PBEsol gives rock-salt cerium monosulfide a formation energy of -2.09 eV per atom. Experiment gives CeS (Fm-3m) a formation enthalpy of -459.4 kJ/mol (298 K). r2SCANh gives Pb2NbO2(SeO3)2Cl in #4 (on the r2SCAN structure) a theoretical least direct gap of 3.61 eV. PBE+D3 predicts that SrFe2As2 in I4/mmm (remark: the same as without the splitting, since it is a metal in PBE+D3) has a highest phonon at Γ with LO-TO splitting of 299 cm⁻¹. BLYP gives α-CoI2 in P-3m1 (remark: it relaxed far from the starting structure) a spin moment of Co of 2.36 μB. HSE06 predicts that green phase BaTm2CuO5 (on the HSE06+D3 structure) has an electronic permittivity of 4.20. mTASK gives α-tin monoselenide (on the r2SCAN+rVV10 structure) a theoretical least direct gap of 1.75 eV. As measured, it has a smallest direct gap of 1.3 eV. optB88-vdW gives 3C-silicon carbide a formation energy of -0.25 eV per atom. When SiC (F-43m) is measured, the formation enthalpy is -62.7 kJ/mol (3C, 298 K). HSE06 predicts that cobalt(II) titanate in #148 (on the r2SCAN+D4 structure) (remark: on the structure from r²SCAN+D4) has an electronic permittivity of 5.25. In experiments on CoTiO3 (R-3), the electronic permittivity is 4.08 (ilmenite, single crystal, along c, 300 K, far-infrared reflectivity fit). PBEsol gives B11 ZrAg in #129 a lattice constant c of 6.525 Å. In experiments on it, a = 3.471, c = 6.603 Å (B11). vdW-DF3-opt2 predicts that CuV2S4 in #227 has a formation energy of -0.85 eV per atom. revTPSS predicts that pyrite-type osmium diselenide has a volume of 17.6 Å³ per atom. In experiments on it, the volume is 17.52 Å³/atom (diffraction). r2SCAN0 gives defect chalcopyrite ZnGa2S4 in I-4 a lattice constant a of 5.311 Å and a lattice constant c of 10.356 Å. Experimentally, it has a = 5.274, c = 10.44 Å (defect chalcopyrite, 298 K, structure uncertain). r2SCAN gives calcium magnesium silicide in #62 a theoretical least direct gap of 0.18 eV. In the lab, it shows a band gap of 0.26 eV (photoemission). rev-vdW-DF2 gives CsBa2SnS4Cl in #14 a theoretical band gap of 2.50 eV. As measured, CsBa2SnS4Cl (α, monoclinic) has a band gap of 2.6 eV. PBE+D3 predicts that indium(III) hydroxide in #148 has a formation energy of -1.30 eV per atom. In experiments on In(OH)3 (Im-3), the formation enthalpy is -895 kJ/mol (298 K). r2SCAN+rVV10 predicts that ZrSnS3 in Pnma has a cohesive energy of 5.04 eV per atom.